Compound; Symmetry; Case; Theory; Remark; Result; experiment
hexagonal MoSi2(0001) slab; -; 11.0 Å thick film; r2SCAN+rVV10; -; work function 4.30 eV; MoSi2 (I4/mmm): work function = 4.5 eV
orthorhombic TaTiN(1 0 0) slab; No. 65; 10.5 Å thick film; PBE; -; density of states within about 0.2 eV of the Fermi level 0.819 states/eV per atom; -
tetragonal Cd3F2Br4; No. 139; -; LDA; -; volume 28.3 Å³/atom; -
stishovite (SiO2); P42/mnm; -; HSE06@PBE; -; computed band gap 7.16 eV; optical gap = 8.75 eV (single crystal, 290 K, optical absorption threshold)
tetragonal Ti3SiO8; No. 115; -; r2SCAN; doubtful: it includes the strain energy of another functional's geometry; energy of mixing from SiO2 and TiO2 in the I-42d structure 11.24 meV/atom; -
alpha-SnSe; Pnma; sheet, 2 layers; PBE; doubtful; computed band gap 0.85 eV; SnSe (alpha phase, Pnma): band gap = 1.4 eV (few layers, film, 6 layers, 4.2 K, scanning tunneling spectroscopy)
Fe3Al; Fm-3m; neutral Fe-on-Al antisite, 32-atom cell; PBEsol; -; "density of states within about 0.4 eV of the Fermi level 1.031 states/eV per atom; spin polarisation near the Fermi level -15.18 %; net spin moment of the cell 49.95 μB; largest spin moment on one atom 2.330 μB"; -
monoclinic WHfO4(1 0 0) slab; No. 4; 9.8 Å thick film; HSE06; -; computed smallest direct gap 1.052 eV; -
trigonal Te; P3121; (0001) surface, 9.9 Å film; PBE; -; "mean distance to the nearest neighbour 2.801 Å; distance between the film's outermost nuclei 7.121 Å; shortest distance between two atoms 2.714 Å"; -
ε-CoSi; -; neutral vacant Co site, 32-atom supercell, Co-rich conditions; PBE; -; defect formation energy 1.45 eV; -
monoclinic Al3YO6; No. 12; neutral vacant O site (next to 3 Al), 30-atom host supercell; HSE06@PBE; -; "computed widest gap near the Fermi level 3.080 eV; computed gap between filled and empty levels 3.080 eV"; -
TiGeSi; Fdd2; (100) surface, 6.1 Å film; PBE; -; density of states within about 0.2 eV of the Fermi level 0.767 states/eV per atom; -
HfTiV2O8; P1; -; r2SCAN; doubtful: it includes the strain energy of another functional's geometry; energy of formation -3.04 eV/atom; -
NaTl-type AlLi(1 1 0) slab; -; 4.5 Å thick film; PET-MAD-S 1.6 (machine-learned potential); -; surface energy 0.71 J/m2; -
rhombohedral InBiSe2Te; No. 160; sheet, 1-layer slab; PBE+D3(BJ); -; ionization energy 5.27 eV; -
trigonal CuScSi; No. 157; Ta atom occupying a Sc lattice site, 1 in every 9 substituted; r2SCAN+D3(BJ)-ATM; -; density of states within about 0.4 eV of the Fermi level 0.267 states/eV per atom; -
monoclinic W3Ti2(1 0 0) slab; No. 12; 6.4 Å thick film; PBE; -; density of states within about 0.2 eV of the Fermi level 1.235 states/eV per atom; -
hexagonal ZrHfC2(11-20) slab; No. 187; 8.3 Å thick film; PW91; -; work function 2.91 eV; -
Sc2InGaO6; Cm; Cl substituting for O (next to 1 Ga), 1 in 18; SevenNet-l3i5 (machine-learned potential); -; substitution energy 2.12 eV; -
3C-SiC(1 1 0) slab; -; H-terminated 10.9 Å slab; HSE06@PBE; -; electron affinity 2.91 eV; -
monoclinic Bi2ScSbTe6; No. 8; -; PBE; doubtful: it includes the strain energy of another functional's geometry; energy of formation -0.43 eV/atom; -
hexagonal La2O3; P-3m1; (0001) surface, 6.2 Å film; HSE06@PBE; -; computed smallest direct gap 5.468 eV; La2O3 (C-form, Ia-3): optical gap = 5.6 eV (film, onset of strong absorption, UV absorption edge)
ilmenite-type ZnSnO3; R-3; (0001) surface, 18.7 Å film; SevenNet-l3i5 (machine-learned potential); -; surface energy 0.33 J/m2; -
rhombohedral Al2GaIn2P5(11-20) slab; No. 160; 8.0 Å thick film; r2SCAN; -; ionization energy 5.72 eV; -